monoclinic Ti7IrSi8 (Pm) | MACE-MPA-0 (machine-learned potential) | volume per atom: 15 Å3/atom
hexagonal BaSnGe3O9 (P-6c2), at 8 GPa | PBEsol | a-axis lattice constant: 6.741 angstrom | c lattice constant: 10.17 angstrom | mass density: 5.127 g/cm3 | average nearest-neighbor distance: 1.816 angstrom | shortest Ba–neighbor distance in the first coordination shell: 2.671 angstrom | largest Ba–ligand distance in the first coordination shell: 2.671 angstrom; vs experiment: BaSnGe3O9 (P-6c2) at ambient pressure: a = 6.894, c = 10.233 Å (diffraction)
Ag2InAlO4 (P-1), P-1 order | SevenNet-l3i5 (machine-learned potential) | K_0: 127 GPa
tetragonal LaYGa2O6 (I-42m) | PBEsol | calculated lowest direct band-gap energy E_dir: 3.642 eV
tetragonal IrNiSi2 (P4mm) | LDA (remark: without LO-TO splitting) | highest-frequency Γ mode without LO–TO splitting: 412 cm⁻¹
tetradymite-type Sb2SeTe2 (R-3m), +3% uniaxial strain along [11-20], other dimensions held | PBE+D3(BJ) (remark: without LO-TO splitting) | highest-frequency Γ mode without LO–TO splitting: 175 cm⁻¹; vs experiment: unstrained Sb2SeTe2 (rhombohedral tetradymite-type, R-3m): highest zone-centre phonon 168 cm⁻¹ (300 K, polarised micro-Raman)
orthorhombic In2GaP3 (Imm2) | r2SCAN | volume per atom: 24 Å3/atom
orthorhombic Pb2TiSnO6 (Pmm2), +1% biaxial strain in the (001) plane, other dimensions held | PBE | total energy per atom referenced to zero strain: 2.154 meV per atom | average of the two in-plane principal stresses (tension taken as positive): 2.828 GPa
rock salt YBi | MACE-MPA-0 (machine-learned potential) | longitudinal sound speed in the polycrystalline material: 3.455 km s⁻¹ | polycrystalline shear wave velocity: 1.985 km s⁻¹ | Debye temperature Θ_D from the average sound velocity: 206.8 K
BeSO4 (I-4), -2% uniaxial strain along [110] | PBEsol | total energy per atom referenced to zero strain: 1.177 meV per atom | tension-positive uniaxial stress: -1.063 GPa
Hf3ZrO8 (Pmm2), +0.8% biaxial strain in the (100) plane | PET-MAD-S 1.6 (machine-learned potential) | total energy per atom referenced to zero strain: 1.410 meV per atom | average of the two in-plane principal stresses (tension taken as positive): 2.426 GPa
monoclinic IrCo2Ni (P21/m) | PET-OMat-S (machine-learned potential) | lowest Γ-point phonon frequency excluding acoustic modes (imaginary reported as negative): 93.72 cm⁻¹
monoclinic Pt3PdSi4 (Pm) | LDA (remark: without LO-TO splitting) | highest-frequency Γ mode without LO–TO splitting: 412 cm⁻¹
β-InSe (P63/mmc) | PET-OMAD-S+D3(BJ) (machine-learned potential) (remark: without LO-TO splitting) | highest-frequency Γ mode without LO–TO splitting: 230 cm⁻¹; vs experiment: highest zone-centre phonon 227 cm⁻¹ (micro-Raman at room temperature)
Hf2Nb2TiC5 (R3m) | PBEsol | electronic DOS in a window of about ±0.2 eV centered on the Fermi energy: 0.295 states/eV per atom
monoclinic Ge2SSe3 (C2), +2.4% biaxial strain in the (001) plane, other dimensions held | PBEsol | calculated lowest direct band-gap energy E_dir: 1.768 eV
cubic BaFeO3, +0.5% biaxial strain in the (001) plane | r2SCAN | electronic DOS in a window of about ±0.2 eV centered on the Fermi energy: 0.142 states/eV per atom | spin polarization near E_F: 47.17 % | largest local magnetic moment (spin contribution): 3.404 μ_B
antiperovskite Co3SnC, +2.4% biaxial strain in the (001) plane | PBE | magnetization M: 0.4 Bohr magnetons per atom
rhombohedral Cd3Hg2S3Se2 (R3m), -0.5% biaxial strain in the (0001) plane | Stillinger-Weber (force field) | lowest Γ-point phonon frequency excluding acoustic modes (imaginary reported as negative): 35.32 cm⁻¹
orthorhombic SrAl3Ga (Cmme) | PET-OMat-S (machine-learned potential) | volume per atom: 22 Å3/atom
Na3LiI4 (P-43m) | PW91 (remark: without LO-TO splitting) | highest-frequency Γ mode without LO–TO splitting: 248 cm⁻¹
rhombohedral Ru4GeSi3 (R3), -3% biaxial strain in the (0001) plane | vdW-DF2 (remark: doubtful: the gap is so narrow that the bands may be crossed or inverted) | calculated lowest direct band-gap energy E_dir: 0.155 eV
tetragonal PtNiCu4Ga4 (P4mm) | r2SCAN (remark: doubtful: it includes the strain energy of another functional's geometry) | enthalpy of formation: -0.1 eV atom⁻¹
trigonal SiGe (P3m1), +0.75% uniaxial strain along [0001] | HSE06@PBE | calculated lowest direct band-gap energy E_dir: 1.056 eV
Li3SbNi2O6 (C2/c), +1.5% biaxial strain in the (100) plane | PBEsol+U | magnetization M: 0.3 Bohr magnetons per atom
BN, nanosheet, +1.2% uniaxial strain along a shortest lattice vector | HSEsol | calculated band gap: 5.8 eV
trigonal TaFeAl10 (P312) | PBEsol | mass density: 4.649 g/cm3 | average nearest-neighbor distance: 2.698 angstrom | a-axis lattice constant: 4.871 angstrom | c lattice constant: 8.805 angstrom | avg. NN distance at the Fe site (12 neighbors): 2.737 angstrom
hexagonal TiSiC2 (P63mc), +1.6% uniaxial strain along [0001], other dimensions held | PBEsol | total energy per atom referenced to zero strain: 1.874 meV per atom | tension-positive uniaxial stress: 3.956 GPa
InS, sheet | PBE (remark: without LO-TO splitting) | highest-frequency Γ mode without LO–TO splitting: 279 cm⁻¹
orthorhombic Cs2Ca2Cl5Br (Cmmm) | rev-vdW-DF2 | average electron effective mass: 0.37 m_0
KGdSn2O6 (P4/mmm) | PBEsol | calculated band gap: 1.4 eV
sphalerite (ZnS), +2% biaxial strain in the (111) plane, other dimensions held | PBE | lowest Γ-point phonon frequency excluding acoustic modes (imaginary reported as negative): 237.7 cm⁻¹ | mean high-frequency relative permittivity: 5.973 | direction-averaged n(0): 2.444; vs experiment: unstrained ZnS (cubic, F-43m): refractive index 2.36 (polycrystal, at 600 nm, CVD, hot isostatically pressed, multispectral grade); unstrained ZnS (zincblende, F-43m): electronic permittivity 5.14